First-principles data

1. magnesium germanium nitride (I-42d), -3.6% biaxial strain in (110), no Poisson relaxation: r2SCAN meta-GGA calculated band gap 3.65 eV [measured: MgGeN2 (Pna21): band gap 4.28 eV (film, optical transmittance)]
2. ZnMgGeS4 (I-4): DD-PBE0 calculated band gap 3.83 eV
3. AlSCl (P3m1), +1.5% axial strain in the [1-100] direction: rVV10 (remark: without LO-TO splitting) highest-frequency Γ mode without LO–TO splitting 551 cm-1
4. In2CO (R-3m): BEEF-vdW average volume per atom 15.5 Å3/atom
5. Ti2HfSiO8 (Cmm2), under 6 GPa: GGA-PBEsol min. optical phonon freq. at Γ (imag. as negative) -138.1 cm-1
6. aluminum thiophosphate (I-4): DFT-LDA ΔEf -0.67 eV per atom
7. dimanganese boride (I4/mcm), +2% (100) biaxial strain: HSEsol (remark: without LO-TO splitting) highest-frequency Γ mode without LO–TO splitting 640 cm-1
8. IrRbS2 (R-3m): MACE-MPA-0 (machine-learned potential) (remark: without LO-TO splitting) highest-frequency Γ mode without LO–TO splitting 338 cm-1